* Fe2Si [P-3m1], -0.8% uniaxial strain along [0001]: HSE06 net magnetization 1.45 Bohr magnetons per atom
* MnPt2Sb [I4/mmm, tetragonal]: SevenNet-0 (machine-learned potential) (remark: doubtful: it relaxed to a cell whose proportions differ from the given one's by over 8%) lowest zone-center optical phonon frequency (negative if imaginary) -45.91 1/cm
* Ca4BiS2Cl [I4/mmm, tetragonal]: GGA-PBEsol V/N 25.7 Å3/atom
* ZnSe [P63mc, hexagonal]: r²SCAN calculated band gap 1.88 eV; vs experiment: ZnSe (F-43m): band gap 2.67 eV (300 K, direct)
* CuZnHgBSe4 [I-4, tetragonal]: PBEsol+D3(BJ) (remark: doubtful: it includes the strain energy of another functional's geometry) formation enthalpy -0.22 eV atom⁻¹
* SnBiSe2 [P21/m, monoclinic]: SevenNet-l3i5 (machine-learned potential) (remark: doubtful: it relaxed to a cell whose proportions differ from the given one's by over 8%) V/N 27.9 Å3/atom
* InGaPAs [Pmm2], +0.8% biaxial strain in the (001) plane: r²SCAN conduction-band effective mass 0.06 m0
* B-Ta2O5 [C2/c], +1% biaxial strain in the (100) plane: CHGNet 0.3.0 (machine-learned potential) V/N 12.6 Å3/atom; vs experiment: unstrained Ta2O5 (Pmmm): volume 12.73 Å³/atom (diffraction)
* Pt3TeS3Se2 [P3m1, trigonal]: OFR2 density of states within about 0.2 eV of the Fermi energy 0.172 states/eV per atom
* MgTi4Ag2Zn [R-3m, rhombohedral]: GGA-PBEsol elastic constant C44 4.49 GPa, maximum spin magnetic moment on a single atom 0.786 Bohr magnetons
* Mg2In2O5 [P63/mmc, hexagonal]: SCAN (remark: doubtful) hole effective mass mh* harmonically averaged over directions 3.490 m0
* ordered HfS1.5Se0.5 [Pm, monoclinic]: r2SCAN+D3(BJ) calculated Eg^dir 1.335 eV